[r2SCAN+rVV10] SrCd3O4 in Pm-3m, cubic, in the unit cell of SrEu3O4: calculated band gap = 0.00 eV
[PBE0@PBE] Sn3S5Se in P3m1, trigonal, (0001) in-plane biaxial strain of -1.5%: calculated band gap = 2.02 eV
[DFT-PBE] Co3PtSiGe in Pm, monoclinic, in the unit cell of Co3NiSiGe: calculated band gap = 0.00 eV
[DFT-PBE] AlN (aluminium nitride): calculated band gap = 4.18 eV; vs measured: band gap 6.2 eV (wurtzite, 298 K)
[PBE+D3] BiCl3 (bismuth(III) chloride) in Pm-3m, cubic: calculated band gap = 1.09 eV
[hybrid DFT (HSE06)] Pb2SSe in P4/mmm, -2.4% biaxial strain in the (110) plane: calculated band gap = 0.23 eV; vs measured: unstrained PbS0.5Se0.5 (alloy, Fm-3m): band gap 0.33 eV (300 K)
[DFT-PBE] Mg6SnZnSe8 in C2/m, monoclinic: calculated band gap = 0.28 eV
[DFT-PBE] cubic CsO4Cl in F-43m, +3.6% biaxial strain in the (111) plane, other dimensions held: calculated band gap = 5.18 eV